Crystal, Space group, observed, Method, Result
CsMnAs, P4/nmm, -, HSE, calculated min. direct gap 1.63 eV
beta-TeO2, Pbca, optical gap = 3.7 eV (optical absorption), HSE, calculated min. direct gap 3.33 eV; calculated E_g (with SOC) 3.25 eV
RbB2F7, C2, -, PBE0, calculated min. direct gap 10.83 eV; density 2.15 g/cm³
Cd6PdO8, Fm-3m, -, HSE, calculated min. direct gap 1.51 eV; density 7.49 g/cm³; decomposition energy ΔE_d (compound minus competing phases) -16 meV atom⁻¹
FeSe2 (iron diselenide), Pa-3, -, HSE, calculated min. direct gap 1.52 eV
GaAlN2, Pmm2, -, HSE, calculated min. direct gap 3.90 eV; density 4.76 g/cm³; decomposition energy ΔE_d (compound minus competing phases) 21 meV atom⁻¹
Hf2TeI2, R-3m, -, r2SCAN+rVV10, calculated min. direct gap 0.51 eV
CsGeH3, Cm, -, r²SCAN, calculated min. direct gap 3.24 eV
KLa2CuTeS3, R3m, -, HSE, calculated min. direct gap 2.62 eV
BaPdTi2O6, Cmmm, -, r2SCAN+rVV10, calculated min. direct gap 2.20 eV
NbNiTl, F-43m, -, r2SCAN+rVV10, calculated min. direct gap 0.32 eV
Zn2AuAlSe4, I-4, -, HSE, calculated min. direct gap 1.60 eV
K2O2 (potassium peroxide), P-62m, -, HSE, calculated min. direct gap 4.16 eV
Rb2(N3)(OCN), Fmm2, -, HSE, calculated min. direct gap 5.89 eV
TlReO4 (thallium perrhenate), Pnma, -, HSE, calculated min. direct gap 4.39 eV
Na5TaO5, C2/c, -, HSE, calculated min. direct gap 4.11 eV; calculated E_g (with SOC) 4.12 eV
Ca3C3S, P21, -, r²SCAN, calculated min. direct gap 1.36 eV
GeBrF5, C2/c, -, r2SCAN+rVV10, calculated min. direct gap 2.04 eV
ZnZrN2, P3m1, -, r2SCAN+D4, calculated min. direct gap 1.30 eV
AgI, P63mc, "AgI (wurtzite, P63mc): band gap = 2.8 eV (300 K)", HSE, calculated min. direct gap 2.53 eV
AgInSn2S4, C2/m, -, HSE, calculated min. direct gap 1.49 eV
CsBaAs, P4/nmm, -, HSE, calculated min. direct gap 1.52 eV
Na3NbO4 (sodium orthoniobate), C2/m, -, HSE, calculated min. direct gap 5.67 eV
Zn2NF (zinc nitride fluoride), P212121, -, HSE, calculated min. direct gap 2.84 eV
BaPtF6, R-3, -, r²SCAN, calculated min. direct gap 3.25 eV
Mg2P2Se6, P21/c, -, HSE, calculated min. direct gap 2.87 eV
Ca2ScNbO6, R3, -, r²SCAN, calculated min. direct gap 4.13 eV
PON (phosphorus oxynitride), I212121, -, HSE, calculated min. direct gap 7.22 eV; density 2.67 g/cm³; decomposition energy ΔE_d (compound minus competing phases) -55 meV atom⁻¹
Hg2GeTe4, I-4, "band gap = 0.4 eV (polycrystal, Goldsmid-Sharp estimate from the measured Seebeck maximum)", r²SCAN, calculated min. direct gap 0.46 eV
KZn(SO4)Cl, P4/n, -, GGA-PBEsol, calculated min. direct gap 4.65 eV
CsTlGe2I6, R3, -, HSE, calculated min. direct gap 1.37 eV
In4N2S3, C2/m, -, HSE, calculated min. direct gap 1.57 eV